Computed values

PET-OMAD-S (machine-learned potential) predicts that MgBe₃O₄ (Cm, monoclinic) has a volume of 8 Å³ per atom.
HSE12s predicts that Ti₂NbV₂Fe (C2/m, monoclinic) has a volume of 15 Å³ per atom.
HISS predicts that Zr₂GaO (Cm, monoclinic) has a volume of 16 Å³ per atom.
In the lab, unstrained CaSnO3 (Pm-3m) shows a volume of 10.97 Å³/atom (diffraction). r2SCAN+D3(BJ)-ATM predicts that calcium stannate (CaSnO₃) (Cmcm, orthorhombic) (-2% [100] uniaxial strain) has a volume of 12 Å³ per atom.
r2SCAN+rVV10 predicts that ZnMoN₂ (P6₃mc, hexagonal) has a volume of 10 Å³ per atom.
GGA-PBEsol predicts that Pt2ZnCu5 (I4/mmm) has a volume of 13 Å³ per atom.
WC predicts that Mo2BC (Amm2) has a volume of 10 Å³ per atom.
When CuAlS2 (I-42d) is measured, the volume is 18.57 Å³/atom (diffraction). r2SCAN+D3(BJ)-ATM predicts that copper aluminum disulfide (CuAlS₂) (P6₃/mmc, hexagonal) has a volume of 18 Å³ per atom.